First-principles data

Q: What does r²SCAN give for rock-salt TiC in No. 225 (under uniaxial strain of +1% in the [111] direction)?
A: The lattice parameter a is 4.336 Å, the theoretical density is 4.879 g/cm³, the average nearest-neighbor distance is 2.168 Å, the shortest center-to-vertex distance in the C coordination polyhedron is 2.168 Å, the distance from carbon to the furthest atom in its first coordination sphere is 2.168 Å and the average Poisson strain is -0.217 %.
When unstrained TiC (Fm-3m) is measured, a = 4.32 Å. When unstrained TiC (fcc, Fm-3m) is measured, the density is 4.94 g/cm³.

Task: estimate the r²SCAN result for SrCa$_2$Tl$_2$As$_4$ in No. 12 (constrained to the SrCa$_2$In$_2$As$_4$ lattice) (remark: without LO-TO splitting).
Answer: highest optical phonon frequency at Γ 210 cm^-1

Q: What does RPA@r²SCAN give for ZrRh$_2$Li in No. 123?
A: The heat of formation is -0.57 eV/atom.

Task: estimate the GGA-PBEsol result for LaIrZn in No. 187 (under uniaxial strain of +2.4% in the [1$\bar{1}$00] direction).
Answer: volume 21.3 Å³/atom

Q: What does r²SCAN give for ZrGa$_2$ in No. 63?
A: The volume is 18.3 Å³/atom.
Measurements on ZrGa2 (Cmmm) find a volume of 17.69 Å³/atom (diffraction).

Q: What does PET-OMat-S (machine-learned potential) give for Ir$_6$Zn$_3$ZrAl$_2$ in No. 71 (under biaxial strain of +1.5% in the (100) plane, other dimensions fixed)?
A: The lowest optical-branch frequency at the BZ center (negative for an imaginary mode) is 76.52 cm^-1.

Q: What does HSE give for LiInAs in P-3m1 (on the lattice of LiInP)?
A: The calculated energy gap is 0.73 eV.

Task: estimate the PET-OMat-S (machine-learned potential) result for Ta3Nb2 in R-3m (remark: without LO-TO splitting).
Answer: highest optical phonon frequency at Γ 186 cm^-1

Task: estimate the SevenNet-l3i5 (machine-learned potential) result for Ba$_2$PtAu in No. 38.
Answer: lowest optical-branch frequency at the BZ center (negative for an imaginary mode) 40.32 cm^-1

Q: What does PET-OMAD-S (machine-learned potential) give for CaPdBi in No. 216?
A: The volume is 24.9 Å³/atom.

Q: What does r²SCAN give for MgAg2SnS4 in I-4?
A: The lattice parameter a is 5.833 Å, the cell parameter along the c axis is 11.21 Å, the theoretical density is 4.242 g/cm³ and the average nearest-neighbor distance is 2.454 Å.

Q: What does r²SCAN give for Mg$_2$La$_3$Ag in No. 123?
A: The ρλ along the c-axis is 26.86 10⁻¹⁶ Ω m².

Task: estimate the GGA-PBEsol result for ZrHfNb2N4 in P3m1.
Answer: lowest optical-branch frequency at the BZ center (negative for an imaginary mode) 101.3 cm^-1, basal-plane resistivity due to electron-phonon scattering at room temperature 65.10 μΩ·cm, phonon-limited resistivity along the c axis at room temperature 39.29 μΩ·cm, λ$_{ep}$ 0.556 and electronic mean free path at room temperature 4.236 nm

Task: estimate the r²SCAN result for WRu2In in P4/mmm.
Answer: heat of formation -0.01 eV/atom

Q: What does r²SCAN give for Ba$_2$CoGa in No. 160 (constrained to the Ba$_2$PtGa lattice) (remark: without LO-TO splitting)?
A: The highest optical phonon frequency at Γ is 159 cm^-1.

Q: What does r²SCAN+SOC give for HfAgIn in No. 194?
A: The volume is 20.0 Å³/atom.